Simulation summary

| compound | space group | system | method | remark | result | lab value |
|---|---|---|---|---|---|---|
| Cs2GePb | I-42d | temperature: 300 | GGA-PBEsol | - | lattice thermal conductivity in its best direction at 300 K by the Boltzmann equation in PBEsol 0.20 W/(m K); mean lattice thermal conductivity with one isotope of each element at 300 K by the Boltzmann equation in PBEsol 0.20 W/(m K); share of the heat-carrying phonons' scattering that is by four-phonon collisions at 300 K by the Boltzmann equation in PBEsol 9.0 %; free path beyond which half of the heat is carried at 300 K by the Boltzmann equation in PBEsol 12.4 nm; lattice thermal conductivity along a at 300 K by the Boltzmann equation in PBEsol 0.20 W/(m K); lattice thermal conductivity along b at 300 K by the Boltzmann equation in PBEsol 0.20 W/(m K) | - |
| rhombohedral copper scandium oxide | - | temperature: 300 | GGA-PBEsol | - | lattice thermal conductivity in its best direction at 300 K by the Boltzmann equation in PBEsol 15.06 W/(m K); mean lattice thermal conductivity with one isotope of each element at 300 K by the Boltzmann equation in PBEsol 13.74 W/(m K); share of the heat-carrying phonons' scattering that is by four-phonon collisions at 300 K by the Boltzmann equation in PBEsol 24.7 %; free path beyond which half of the heat is carried at 300 K by the Boltzmann equation in PBEsol 25.6 nm; lattice thermal conductivity along a at 300 K by the Boltzmann equation in PBEsol 12.90 W/(m K); lattice thermal conductivity along b at 300 K by the Boltzmann equation in PBEsol 12.90 W/(m K) | - |
| As2PtSr4 | I-42d | temperature: 300 | GGA-PBEsol | - | lattice thermal conductivity in its best direction at 300 K by the Boltzmann equation in PBEsol 1.16 W/(m K); mean lattice thermal conductivity with one isotope of each element at 300 K by the Boltzmann equation in PBEsol 1.01 W/(m K); share of the heat-carrying phonons' scattering that is by four-phonon collisions at 300 K by the Boltzmann equation in PBEsol 11.3 %; free path beyond which half of the heat is carried at 300 K by the Boltzmann equation in PBEsol 4.9 nm; lattice thermal conductivity along a at 300 K by the Boltzmann equation in PBEsol 0.94 W/(m K); lattice thermal conductivity along b at 300 K by the Boltzmann equation in PBEsol 0.94 W/(m K) | - |
| Ag4Mn3O8 | P41212 | temperature: 300 | GGA-PBEsol | without scattering by spins | lattice thermal conductivity in its best direction at 300 K by the Boltzmann equation in PBEsol 0.90 W/(m K); mean lattice thermal conductivity with one isotope of each element at 300 K by the Boltzmann equation in PBEsol 0.89 W/(m K); lattice thermal conductivity along a at 300 K by the Boltzmann equation in PBEsol 0.90 W/(m K); lattice thermal conductivity along b at 300 K by the Boltzmann equation in PBEsol 0.90 W/(m K); lattice thermal conductivity along c at 300 K by the Boltzmann equation in PBEsol 0.85 W/(m K) | - |
| IrSbTh | F-43m | temperature: 300 | GGA-PBEsol | - | lattice thermal conductivity in its best direction at 300 K by the Boltzmann equation in PBEsol 2.03 W/(m K); mean lattice thermal conductivity with one isotope of each element at 300 K by the Boltzmann equation in PBEsol 2.04 W/(m K); share of the heat-carrying phonons' scattering that is by four-phonon collisions at 300 K by the Boltzmann equation in PBEsol 12.0 %; free path beyond which half of the heat is carried at 300 K by the Boltzmann equation in PBEsol 8.3 nm; lattice thermal conductivity along a at 300 K by the Boltzmann equation in PBEsol 2.03 W/(m K); lattice thermal conductivity along b at 300 K by the Boltzmann equation in PBEsol 2.03 W/(m K) | - |
| Al2SnO5 | Cm | temperature: 300, grain: 20 | GGA-PBEsol | - | lattice thermal conductivity in its best direction at 300 K by the Boltzmann equation in PBEsol 33.89 W/(m K); mean lattice thermal conductivity with one isotope of each element at 300 K by the Boltzmann equation in PBEsol 20.74 W/(m K); share of the heat-carrying phonons' scattering that is by four-phonon collisions at 300 K by the Boltzmann equation in PBEsol 5.6 %; free path beyond which half of the heat is carried at 300 K by the Boltzmann equation in PBEsol 57.8 nm; lattice thermal conductivity along a at 300 K by the Boltzmann equation in PBEsol 12.37 W/(m K); lattice thermal conductivity along b at 300 K by the Boltzmann equation in PBEsol 33.89 W/(m K) | - |
| GaF3 | R-3c | temperature: 300 | GGA-PBEsol | - | lattice thermal conductivity in its best direction at 300 K by the Boltzmann equation in PBEsol 11.43 W/(m K); mean lattice thermal conductivity with one isotope of each element at 300 K by the Boltzmann equation in PBEsol 8.91 W/(m K); share of the heat-carrying phonons' scattering that is by four-phonon collisions at 300 K by the Boltzmann equation in PBEsol 8.8 %; free path beyond which half of the heat is carried at 300 K by the Boltzmann equation in PBEsol 19.4 nm; lattice thermal conductivity along a at 300 K by the Boltzmann equation in PBEsol 7.62 W/(m K); lattice thermal conductivity along b at 300 K by the Boltzmann equation in PBEsol 7.62 W/(m K) | - |
| GdLuO4 | Cm | temperature: 300 | GGA-PBEsol | without scattering by spins | lattice thermal conductivity in its best direction at 300 K by the Boltzmann equation in PBEsol 15.23 W/(m K); mean lattice thermal conductivity with one isotope of each element at 300 K by the Boltzmann equation in PBEsol 14.21 W/(m K); lattice thermal conductivity along a at 300 K by the Boltzmann equation in PBEsol 14.81 W/(m K); lattice thermal conductivity along b at 300 K by the Boltzmann equation in PBEsol 14.73 W/(m K); lattice thermal conductivity along c at 300 K by the Boltzmann equation in PBEsol 12.64 W/(m K) | - |
| zircon-type tantalum borate | - | temperature: 300 | GGA-PBEsol | - | lattice thermal conductivity in its best direction at 300 K by the Boltzmann equation in PBEsol 52.13 W/(m K); mean lattice thermal conductivity with one isotope of each element at 300 K by the Boltzmann equation in PBEsol 46.32 W/(m K); share of the heat-carrying phonons' scattering that is by four-phonon collisions at 300 K by the Boltzmann equation in PBEsol 2.0 %; free path beyond which half of the heat is carried at 300 K by the Boltzmann equation in PBEsol 198.2 nm; lattice thermal conductivity along a at 300 K by the Boltzmann equation in PBEsol 43.20 W/(m K); lattice thermal conductivity along b at 300 K by the Boltzmann equation in PBEsol 43.20 W/(m K) | - |
| zinc monoarsenide | Pbca | temperature: 300 | GGA-PBEsol | - | lattice thermal conductivity in its best direction at 300 K by the Boltzmann equation in PBEsol 3.19 W/(m K); mean lattice thermal conductivity with one isotope of each element at 300 K by the Boltzmann equation in PBEsol 2.87 W/(m K); share of the heat-carrying phonons' scattering that is by four-phonon collisions at 300 K by the Boltzmann equation in PBEsol 10.9 %; free path beyond which half of the heat is carried at 300 K by the Boltzmann equation in PBEsol 94.6 nm; lattice thermal conductivity along a at 300 K by the Boltzmann equation in PBEsol 2.45 W/(m K); lattice thermal conductivity along b at 300 K by the Boltzmann equation in PBEsol 2.94 W/(m K) | thermal conductivity 2 W/(m K) (295 K, total conductivity measured at 2-400 K) |
| AlAsGe2Si2 | Pmn21 | temperature: 300 | GGA-PBEsol | - | lattice thermal conductivity in its best direction at 300 K by the Boltzmann equation in PBEsol 66.17 W/(m K); mean lattice thermal conductivity with one isotope of each element at 300 K by the Boltzmann equation in PBEsol 59.46 W/(m K); share of the heat-carrying phonons' scattering that is by four-phonon collisions at 300 K by the Boltzmann equation in PBEsol 14.4 %; free path beyond which half of the heat is carried at 300 K by the Boltzmann equation in PBEsol 591.0 nm; lattice thermal conductivity along a at 300 K by the Boltzmann equation in PBEsol 66.17 W/(m K); lattice thermal conductivity along b at 300 K by the Boltzmann equation in PBEsol 42.40 W/(m K) | - |
| AuBeCuSiTe4 | I-4 | temperature: 300 | GGA-PBEsol | - | lattice thermal conductivity in its best direction at 300 K by the Boltzmann equation in PBEsol 2.69 W/(m K); mean lattice thermal conductivity with one isotope of each element at 300 K by the Boltzmann equation in PBEsol 2.48 W/(m K); share of the heat-carrying phonons' scattering that is by four-phonon collisions at 300 K by the Boltzmann equation in PBEsol 18.6 %; free path beyond which half of the heat is carried at 300 K by the Boltzmann equation in PBEsol 74.7 nm; lattice thermal conductivity along a at 300 K by the Boltzmann equation in PBEsol 2.69 W/(m K); lattice thermal conductivity along b at 300 K by the Boltzmann equation in PBEsol 2.69 W/(m K) | - |